Calculated properties

- trigonal HfSe₄Sn (P3̄m1, trigonal): PBE+D3(BJ) cell parameter a 3.777 Å, unit-cell parameter c 12.16 Å
- fcc Ba(111) surface, t_film = 7.1 Å: PBEsol γ_surf 0.35 J/m²
- monoclinic CGe₄PbSi₃Sn(010) surface (Cm, monoclinic), t_film = 7.8 Å: PW91 DOS near EF (about ±0.2 eV) 0.296 states/eV per atom
- trigonal AsCd₂Cl (P3m1, trigonal): PET-MAD-S 1.6 (machine-learned potential) Hill shear modulus 10.32 GPa, aggregate Young's modulus Y (VRH) 27.92 GPa, C11 67.27 GPa, C12 41.53 GPa, C13 17.75 GPa, C33 31.04 GPa
- HfSi2N4 (Pm), Ga substituting for Si (site 4 of 4), 12.5% Ga: PBE total spin moment ms of the cell 0.987 μB, largest atomic spin magnetic moment 0.223 μB
- PbSnSe2Te (R3m), sheet, 1 layer: r²SCAN+rVV10 DOS near EF (about ±0.2 eV) 0.341 states/eV per atom
- hexagonal CoRh(112̄0) surface (P6̄m2, hexagonal), t_film = 5.2 Å: PBEsol magnetic moment per atom 1.42 μB per atom
- CdSnGe2O7 (C2): r2SCAN cell parameter a 6.911 Å, cell length b 8.670 Å, unit-cell parameter c 4.867 Å, density 5.689 g/cm³, mean nearest-neighbor separation 1.817 Å, angle between the a and c axes of the conventional cell 102.1 deg
- orthorhombic BFe(001) surface (Cmcm, orthorhombic), t_film = 10.3 Å: r2SCAN (remark: doubtful: it includes the strain energy of another functional's geometry) γ_surf 3.15 J/m²
- orthorhombic BC₅Li(010) surface (Amm2, orthorhombic), t_film = 3.8 Å: RPBE DOS near EF (about ±0.2 eV) 0.172 states/eV per atom
- orthorhombic GeO₄Ti(010) surface (Cmmm, orthorhombic), t_film = 9.6 Å: LDA+U (remark: doubtful: it includes the strain energy of another functional's geometry) γ_surf 1.53 J/m²
- stishovite (SiO2) (P42/mnm), (110) surface, 5.9 Å film: HSE06@PBE calculated Eg^dir 6.155 eV; vs experiment: bulk SiO2 (P42/mnm): optical gap = 8.75 eV (single crystal, 290 K, optical absorption threshold)
- W2Mo2S5Se3 (P3m1), neutral W vacancy (site 1 of 2), 36-atom cell: r²SCAN+rVV10 (remark: doubtful: the moment doesn't fit the electron count, so bands are partly filled on this k-mesh) total spin moment ms of the cell 0.922 μB, largest atomic spin magnetic moment 0.104 μB
- tetragonal LaRhSi₃(100) surface (I4mm, tetragonal), t_film = 8.5 Å: optB88-vdW (remark: doubtful) DOS near EF (about ±0.2 eV) 0.483 states/eV per atom
- 6H-CSi (P6₃mc, hexagonal), vanadium incorporated on the silicon sublattice (site 2 of 3), sublattice concentration 1/24: LDA total spin moment ms of the cell 1 μB, largest atomic spin magnetic moment 1.049 μB
- monoclinic Ge₂Si₄Ta₃(001) surface (C2, monoclinic), t_film = 6.7 Å: PBE WF 4.21 eV
- monoclinic ordered SnS₁.₅Se₀.₅ (Cm, monoclinic), ultrathin sheet, 3-layer-thick film: PBE+D3(BJ) (remark: doubtful) ionization potential (IP) 6.00 eV
- rhombohedral ordered In₀.₅Ga₀.₅Se (R3m, rhombohedral): PET-MAD-S 1.6+D3(BJ) (machine-learned potential) average volume per atom 26.7 Å³/atom
- rhombohedral AgCo (R3̄m, rhombohedral): PBEsol cell parameter a 2.671 Å, unit-cell parameter c 13.32 Å, density 10.10 g/cm³, mean nearest-neighbor separation 2.671 Å, minimum interatomic distance 2.671 Å
- hexagonal Cu₃Sn (P6₃/mmc, hexagonal), indium incorporated on the tin sublattice, sublattice concentration 1/6: PBEsol DOS near EF (about ±0.4 eV) 0.271 states/eV per atom
- NaLaOSe (R3m), (11-20) surface, 10.0 Å film: HSE06@PBE ionization potential (IP) 4.80 eV
- trigonal As₃In₆PSb₂ (P3m1, trigonal): PBEsol (remark: doubtful: it includes the strain energy of another functional's geometry) heat of formation -0.02 eV atom⁻¹
- CoPdSi (P-62m), Ge substituting for Si (next to 6 Co and 3 Pd), 1 in 9: r2SCAN DOS near EF (about ±0.4 eV) 0.509 states/eV per atom, spin polarization near the Fermi level -56.55 %, largest atomic spin magnetic moment 1.151 μB
- trigonal ordered Mg₀.₅Hg₀.₅Se (P3m1, trigonal): HSE06@PBE calculated Eg^dir 1.182 eV
- rhombohedral ordered In₀.₅Ga₀.₅P(112̄0) surface (R3̄m, rhombohedral), t_film = 7.5 Å: r2SCAN γ_surf 0.49 J/m²
- ZrPdTe4 (C2/m): PBEsol (remark: doubtful: the cell and its end members may not have kept one structure) mixing energy relative to PdTe₂ and ZrTe₂ in the P3̄m1 structure 129.5 meV atom⁻¹
- AuCo2NiSn4 (P2/m): PET-OMat-S (machine-learned potential) aggregate shear-wave velocity VS 2.007 km/s, elastic Debye temperature θD 252.8 K
- tetragonal NiPtSi₂ (P4mm, tetragonal): SevenNet-l3i5 (machine-learned potential) (remark: doubtful: it relaxed to a cell whose proportions differ from the given one's by over 8%) average volume per atom 13.0 Å³/atom
- Sn2SSe3 (Cm): TPSS (remark: doubtful: it includes the strain energy of another functional's geometry) heat of formation -0.39 eV atom⁻¹
- SrCaTi2O6 (Fm-3m): AM05+U bulk modulus B 179 GPa
- hcp Ir: r²SCAN+rVV10 DOS near EF (about ±0.2 eV) 1.186 states/eV per atom, Fermi-surface average of vF 5.279 10⁵ m/s
- AlB2-type B₂Mg (P6/mmm, hexagonal), oxygen incorporated on the boron sublattice, sublattice concentration 1/16: LDA cell parameter a 3.070 Å, unit-cell parameter c 3.520 Å, mean distance between the dopant and its 3 nearest neighbours 1.798 Å, relative change in mean atomic volume 3.655 %